Crystal	Theory	Centroid of the phonon DOS [1/cm]	Debye temperature θ_D from the average phonon frequency [K]	max. phononic bandgap width [1/cm]	Phonon zero-point energy E_ZP [meV/atom]	Constant-volume specific heat (Cv, 298 K) [J g⁻¹ K⁻¹]	experiment
stannite-type Cu2CoSnSe4	r2SCAN	147	282	9	27.3	0.306	Debye temperature = 236 K (stannite, ceramic, 97% dense, 300 K, from elastic constants, ultrasonic)